BiSbSe$_2$Te, Pb dopant on a Sb site in a sheet, on 1 of 7 sublattice sites by r2SCAN -> lattice parameter a 4.189 angstrom, thickness between the outermost atoms 7.109 angstrom, average nearest-neighbor distance at the 6-coordinate dopant site 3.120 angstrom, relative variation of the area per atom 0.142 %
diniobium carbide(11$\bar{2}$0) surface (P$\bar{3}$m1), 6.3 Å slab by PBE -> ⟨d$_{NN}$⟩ 2.109 angstrom, separation of the film's two opposite outermost atomic planes 4.574 angstrom, minimum nearest-neighbour distance 2.070 angstrom
triiron silicide (Fm$\bar{3}$m) by PBE (remark: doubtful) -> density of states N(E) averaged over approximately E$_F$ ± 0.2 eV 0.699 states/eV per atom, spin polarisation near the Fermi level -21.09 %
WC-type vanadium nitride(11$\bar{2}$0) surface, 8.1 Å slab by PBE -> theoretical energy gap 0.00 eV [experiment: bulk VN (NaCl type, Fm-3m): band gap 0 eV (a metal, no gap)]
rock-salt BaTe (Fm-3m) by PBEsol -> cell volume per atom 42.0 Å³ per atom [experiment: volume 42.62 Å³/atom (diffraction)]
ZrPtSi$_2$(100) surface (Pmn2$_1$), 8.1 Å slab by LDA -> density of states N(E) averaged over approximately E$_F$ ± 0.2 eV 0.364 states/eV per atom
KPb$_3$ (Pm$\bar{3}$m) by PBEsol (remark: doubtful) -> density of states N(E) averaged over approximately E$_F$ ± 0.4 eV 0.457 states/eV per atom
Ti2SiGe3 (C2), (100) surface, 6.5 Å film by PW91 -> E$_{vac}$ − E$_F$ 4.29 eV